Computed values

Formula	Space group	System	observed	Functional	Remark	Result
alpha-Ta2C	P-3m1	-	resistivity = 49 μΩ cm (293 K)	DFT (PBEsol)	-	resistivity from phonons at 300 K (in the basal plane) 15.96 μΩ cm; resistivity from phonons at 300 K (along c) 12.96 μΩ cm; electron-phonon coupling constant λ 0.180; electrons' mean free path at 300 K 17.77 nm
Hf2WCN2	No. 156	lattice fixed to that of Nb2WCN2	-	DFT (PBEsol)	-	resistivity from phonons at 300 K (in the basal plane) 25.94 μΩ cm; resistivity from phonons at 300 K (along c) 102.8 μΩ cm; electron-phonon coupling constant λ 0.541; electrons' mean free path at 300 K 3.660 nm
TiCd intermetallic	No. 129	ε_biax = +2% in the (001) plane	-	DFT (PBEsol)	-	resistivity from phonons at 300 K (in the basal plane) 27.16 μΩ cm; resistivity from phonons at 300 K (along c) 31.74 μΩ cm; electron-phonon coupling constant λ 0.466; electrons' mean free path at 300 K 7.260 nm
Zr2CN	No. 123	-	-	DFT (r2SCAN)	-	resistivity from phonons at 300 K (in the basal plane) 15.39 μΩ cm; resistivity from phonons at 300 K (along c) 13.23 μΩ cm; electron-phonon coupling constant λ 0.496; electrons' mean free path at 300 K 8.504 nm
CuRu3Al2 intermetallic	No. 164	lattice fixed to that of NbRu3Al2	-	DFT (PBEsol)	-	resistivity from phonons at 300 K (in the basal plane) 37.49 μΩ cm; resistivity from phonons at 300 K (along c) 49.16 μΩ cm; electron-phonon coupling constant λ 0.663; electrons' mean free path at 300 K 2.249 nm
LiPd intermetallic	No. 187	-	-	DFT (r2SCAN)	doubtful	resistivity from phonons at 300 K (in the basal plane) 2.299 μΩ cm; electron-phonon coupling constant λ 0.113
titanium tantalum carbide (Ti2TaC3)	No. 164	-	-	DFT (PBEsol)	-	resistivity from phonons at 300 K (in the basal plane) 16.12 μΩ cm; resistivity from phonons at 300 K (along c) 14.23 μΩ cm; electron-phonon coupling constant λ 0.409; electrons' mean free path at 300 K 8.396 nm
CoRuAl2 intermetallic	No. 123	2/2 superlattice	-	DFT (PBEsol)	-	resistivity from phonons at 300 K (in the basal plane) 9.253 μΩ cm; resistivity from phonons at 300 K (along c) 12.33 μΩ cm; electron-phonon coupling constant λ 0.253; electrons' mean free path at 300 K 12.42 nm
rock-salt yttrium arsenide	No. 225	(001)-plane biaxial strain: -4.5%, cell clamped out of plane	-	DFT (r2SCAN)	-	resistivity from phonons at 300 K (in the basal plane) 18.58 μΩ cm; resistivity from phonons at 300 K (along c) 24.86 μΩ cm; electron-phonon coupling constant λ 0.096; electrons' mean free path at 300 K 35.16 nm
Ta2Co intermetallic	No. 140	-	-	DFT (PBEsol)	-	resistivity from phonons at 300 K (in the basal plane) 39.51 μΩ cm; resistivity from phonons at 300 K (along c) 39.55 μΩ cm; electron-phonon coupling constant λ 0.452; electrons' mean free path at 300 K 3.488 nm
tantalum niobium nitride (TaNbN)	No. 129	-	-	DFT (r2SCAN)	-	resistivity from phonons at 300 K (in the basal plane) 17.35 μΩ cm; resistivity from phonons at 300 K (along c) 89.38 μΩ cm; electron-phonon coupling constant λ 0.591; electrons' mean free path at 300 K 4.551 nm
zirconium tantalum carbide (ZrTaC2)	No. 187	lattice fixed to that of ZrWC2	-	DFT (r2SCAN)	-	resistivity from phonons at 300 K (in the basal plane) 72.05 μΩ cm; resistivity from phonons at 300 K (along c) 46.97 μΩ cm; electron-phonon coupling constant λ 1.498; electrons' mean free path at 300 K 1.983 nm
RuCu intermetallic	No. 187	-	-	DFT (PBEsol)	-	resistivity from phonons at 300 K (in the basal plane) 13.74 μΩ cm; resistivity from phonons at 300 K (along c) 17.90 μΩ cm; electron-phonon coupling constant λ 0.652; electrons' mean free path at 300 K 3.733 nm
VWGe4	P4/mmm	-	-	DFT (PBEsol)	-	resistivity from phonons at 300 K (in the basal plane) 15.83 μΩ cm; resistivity from phonons at 300 K (along c) 46.89 μΩ cm; electron-phonon coupling constant λ 0.199; electrons' mean free path at 300 K 9.401 nm
AlB2-type yttrium diboride	-	-	resistivity = 39 μΩ cm (single crystal, in the basal plane, 293 K), resistivity = 39 μΩ cm (300 K)	DFT (PBEsol)	-	resistivity from phonons at 300 K (in the basal plane) 12.14 μΩ cm; resistivity from phonons at 300 K (along c) 14.91 μΩ cm; electron-phonon coupling constant λ 0.381; electrons' mean free path at 300 K 10.03 nm
BaSi2	R-3m	-	-	DFT (PBEsol)	-	resistivity from phonons at 300 K (in the basal plane) 79.65 μΩ cm; resistivity from phonons at 300 K (along c) 88.05 μΩ cm; electron-phonon coupling constant λ 0.592; electrons' mean free path at 300 K 3.724 nm